Calculated properties

HSE06 run on NiAu5, (100) film, about 13 Å thick ({100} on the underlying tetragonal axes), with Zn for the outermost Au finished: work function = 3.97 eV
TM run on Pd2AgCu3 in P4/mmm, (101) surface, 5.7 Å film finished: work function = 4.60 eV
r²SCAN run on Mg2Ag3In in P-3m1, (10-10)-oriented surface, film thickness 12.2 Å finished: work function = 3.71 eV
r²SCAN run on Ir5Rh4 in I4/mmm, (100) surface, 12.1 Å film finished: work function = 4.69 eV
HSE06 run on Ta3W2Ru in P4/mmm, (110)-oriented surface, film thickness 4.5 Å finished: work function = 4.55 eV
r2SCAN+SOC run on Au2AgZn in P4/mmm, (110) surface, 8.3 Å film finished: work function = 4.57 eV
HSE06 run on Ti6GeSi2 in P-62m, (10-10)-oriented surface, film thickness 11.9 Å finished: work function = 3.90 eV
r²SCAN run on orthorhombic IrSi, (110)-oriented surface, film thickness 8.4 Å finished: work function = 4.91 eV; vs measured: IrSi (Pnma): work function 5.08 eV (photoemission in UHV)
PBEsol run on Sc5NO5 in C2/m, (100)-oriented surface, film thickness 14.0 Å finished: work function = 2.14 eV
r²SCAN run on WNi3Zn2 in P4/mmm, (110)-oriented surface, film thickness 5.6 Å finished: work function = 4.57 eV
HSE06 run on Fe6Co5Ni, thin film exposing the (10-10) face, t_film ≈ 10 Å, surface ∥ parent {211}_cubic finished: work function = 4.03 eV
r2SCAN+D3(BJ)-ATM run on Au6In3Sb2 in P2_1/c, (010)-oriented surface, film thickness 11.3 Å finished: work function = 4.41 eV
LDA run on CoAl5 in P-3m1, (11-20)-oriented surface, film thickness 8.4 Å finished: work function = 4.18 eV
PBEsol run on Nb3N2 in R-3c, (10-11)-oriented surface, film thickness 6.5 Å finished: work function = 3.38 eV
HSE06 run on MgLaRhSi2 in I-4m2, (100)-oriented surface, film thickness 8.2 Å finished: work function = 3.44 eV
PBEsol run on Zr12S6Se17Cl, atomically thin sheet (remark: doubtful) finished: work function = 5.09 eV
r²SCAN run on TiCo2Al2, thin film exposing the (100) face, approx. thickness 11 Å, Ru instead of the outermost Al (remark: doubtful) finished: work function = 4.22 eV
AM05 run on Nb4AlC2As in P-6m2, (11-20)-oriented surface, film thickness 8.0 Å finished: work function = 3.45 eV
MS-B86bl run on TiTaNbIr in F-43m, (110) surface, 11.2 Å film finished: work function = 4.29 eV
PBEsol run on TiAgIn, thin film exposing the (11-20) face, approx. thickness 9 Å, Au instead of the outermost Ag finished: work function = 4.59 eV
r²SCAN run on MnAu3, thin film exposing the (0001) face, approx. thickness 9 Å, Pt instead of the outermost Au finished: work function = 5.12 eV
LDA run on TiRuRhZn in P4mm, (110) surface, 8.6 Å film finished: work function = 4.64 eV
LDA run on Nb4W3Mo4, thin film exposing the (110) face, film thickness ~9 Å, plane indexed on the ordered lattice, Cr replacing the outermost W atoms finished: work function = 4.02 eV
MS-PBEl run on NbGe, thin film exposing the (001) face, approx. thickness 10 Å, Mn instead of the outermost Nb finished: work function = 4.18 eV
HSE06 run on HfRuNiSi2 in I-4m2, (100)-oriented surface, film thickness 7.6 Å finished: work function = 4.56 eV
HSE06 run on Au3Sn4, (100) film, about 8 Å thick (on the ordered crystal's own axes) finished: work function = 4.36 eV
rMS-RPBEl run on Ni5AsTe2 in I4/mmm, atomically thin sheet, layer count 1 finished: work function = 4.00 eV
PBEsol run on SrAuZn2Sn in I4mm, (100)-oriented surface, film thickness 8.9 Å finished: work function = 3.36 eV
r²SCAN run on Pt2Sn in I4/mmm, (100)-oriented surface, film thickness 3.9 Å finished: work function = 4.87 eV
r2SCAN+SOC run on HfNb4N5 in I4/m, (100) surface, 10.5 Å film finished: work function = 3.16 eV
HSE06 run on WMn2Ga in P4/mmm, (110)-oriented surface, film thickness 8.4 Å (remark: doubtful) finished: work function = 4.73 eV
r2SCAN+rVV10 run on Cu2AsSe2S in Cmc21, (010) surface, 7.3 Å film finished: work function = 5.60 eV